DFT results

orthorhombic LaFeO3 by DFT (LDA) => m_spin(Fe) 2.12 μ_B; vs measured: ordered moment = 4.4 μB (for Fe, 110 K, neutron powder diffraction)
M-type hexaferrite BaFe12O19 by RPBE => atomic volume 11.3 Å³/atom; vs measured: volume = 10.55 Å³/atom (diffraction)
alpha-Hf by vdW-DF-cx => shear modulus (isotropic average) 56.6 GPa, E_iso 146 GPa, isotropic Poisson ratio ν 0.289, C11 191 GPa, C12 75.3 GPa, C13 74.8 GPa; vs measured: shear modulus = 55.8 GPa (hcp), Young's modulus = 138 GPa (hcp, 294 K), Poisson's ratio = 0.26 (293 K), C11 = 181 GPa (experimental value quoted from Landolt-Börnstein), C12 = 77.2 GPa (single crystal, 298 K), C13 = 66 GPa (hcp, single crystal, 173 K, contains 4.1 mass% Zr)
K3SmGa3B12S12I (P6_322) by PBE+D3 => atomic volume 20.5 Å³/atom; vs measured: volume = 21.05 Å³/atom (293 K, diffraction)
YPtSb (F-43m) by DFT (LDA) => ΔHf -1.26 eV per atom
InSb by revPBE => lattice parameter a 6.694 angstrom; vs measured: a = 6.479 Å (298 K)
ScMn2 Laves phase by DFT-PBEsol => ΔHf -0.13 eV per atom
CsCu2I3 (Cmcm) by RPBE => ΔHf -0.63 eV per atom
KOH (P2_1/c) by DFT-r2SCAN => lattice parameter a 5.609 angstrom, unit-cell edge length b 3.967 angstrom, unit-cell edge length c 7.843 angstrom, interaxial angle β 110.88 °; vs measured: a = 5.947 Å (77 K, neutron powder diffraction, on the paper's own axes)
PtCu3 (Pm-3m) by optB88-vdW => lattice parameter a 3.729 angstrom; vs measured: a = 3.682 Å (ordered Cu3Au type)
Er (P63/mmc) by rev-vdW-DF2 => bulk modulus B 46 GPa; vs measured: bulk modulus = 44.9 GPa (piston-cylinder compression)
V (Im-3m) by r2SCANh => atomic volume 13.3 Å³/atom; vs measured: volume = 13.73 Å³/atom (diffraction)
OsO4 (C2/c) by revTPSS => theoretical electronic band gap 3.87 eV
long-period superstructure epsilon-Cu3Sn by r2SCAN0 => ΔHf -0.04 eV per atom; vs measured: Cu3Sn (phase not stated): formation enthalpy = -8 kcal/mol
K3CdB5O10 (P21/c) by PBE0 (remark: it relaxed far from the starting structure) => theoretical electronic band gap 6.15 eV
Cr2(SO4)3 (R-3) by r2SCAN+rVV10 => theoretical electronic band gap 2.96 eV
MnPt (P4/mmm) by revPBE => lattice parameter a 2.831 angstrom, unit-cell edge length c 3.728 angstrom; vs measured: a = 2.83, c = 3.665 Å (L1_0, primitive tetragonal cell)
OsSb2 (Pnnm), on the r2SCAN structure by B3LYP => theoretical Eg^dir 1.82 eV
BaTe4O9 (C2/c) by HSEsol => ΔHf -1.39 eV per atom
zinc-blende CuI by vdW-DF-cx (remark: without LO-TO splitting) => highest phonon wavenumber at q = 0 (without LO–TO splitting) 139 cm-1; vs measured: highest zone-centre phonon = 126 cm⁻¹ (300 K, inelastic neutron scattering)
corundum-type V2O3 by r2SCAN+rVV10 (remark: in its own antiferromagnetic order) => magnetic moment per atom 0.00 μB/atom
tetragonal CeC2 (I4/mmm) by rVV10 => lattice parameter a 3.814 angstrom, unit-cell edge length c 6.370 angstrom; vs measured: a = 3.878, c = 6.488 Å
chalcopyrite ZnSiAs2 (I-42d) by HSEsol => static k value 11.8
rock-salt EuO by DFT (LDA) => magnetic moment per atom 3.42 μB/atom; vs measured: saturation moment per atom = 3.38 μB (NaCl type, 4.2 K, magnetization)
NbCo3 (P6_3mc) by DFT-r2SCAN => magnetic moment per atom 1.23 μB/atom; vs measured: NbCo3 (C15, Fd-3m): saturation moment per atom = 0.128 μB
Cd4As2Br3 (Pa-3) by PBE0 => theoretical electronic band gap 2.47 eV
GaAs by r2SCANh => bulk modulus B 75 GPa; vs measured: bulk modulus = 75.5 GPa
MoBr3 (Pmmn) by revTPSS (remark: it relaxed far from the starting structure) => m_spin(Mo) 1.62 μ_B
gamma-CuTi-type ZrAg by HSEsol => atomic volume 19.5 Å³/atom; vs measured: volume = 19.85 Å³/atom (diffraction)
Pb2VO2(SeO3)2Cl (P21) by r2SCAN+rVV10 => theoretical electronic band gap 1.50 eV; vs measured: Pb2VO2(SeO3)2Cl (monoclinic): band gap = 2.41 eV
kesterite Cu2ZnGeS4 (I-4) by DFT-r2SCAN => lattice parameter a 5.308 angstrom, unit-cell edge length c 10.526 angstrom; vs measured: a = 5.342, c = 10.51 Å (X-ray diffraction)
Nowotny chimney-ladder Mn15Si26 by rev-vdW-DF2 => m_spin(Mn) 0.00 μ_B